SnSi5 (space group P3m1), (11-20) surface, 4.0 Å film, hydrogen-capped | GGA-PBEsol | valence band maximum below the vacuum level: 5.08 eV
La2Zr2O7 (space group Fd-3m) | GGA-PBE | atomic volume: 14.6 Å3/atom [expt.: volume = 14.26 Å³/atom (diffraction)]
NiSbTe4 (space group P2/m), neutral H interstitial, cell size N_atoms = 24 | GGA-PBE | N(E) within ~0.4 eV of E_F: 0.553 states/eV per atom
alumina (space group R3m) | HSE06@PBE | calculated largest gap near E_F: 5.711 eV | calculated energy gap between occupied and unoccupied states: 5.711 eV [expt.: Al2O3 (α (corundum), R-3c): band gap = 9.0 eV (approximate value)]
wurtzite magnesium telluride, (10-10) surface plane, thickness t = 7.9 Å | GGA-PBEsol | surface formation energy: 0.33 J m-2
ordered In0.5Ga0.5Te (space group R-3m), (11-20) surface plane, thickness t = 4.2 Å | r²SCAN+SOC | valence band maximum below the vacuum level: 5.33 eV
NaMnSb (space group P4/nmm), neutral Sb-on-Na antisite, 24-atom cell, from the pure elements | SevenNet-0 (machine-learned potential) | ΔE_f: 0.59 eV
ordered HgS0.2Se0.8 (space group R3m) | GGA-PBEsol | formation enthalpy: -0.19 eV per atom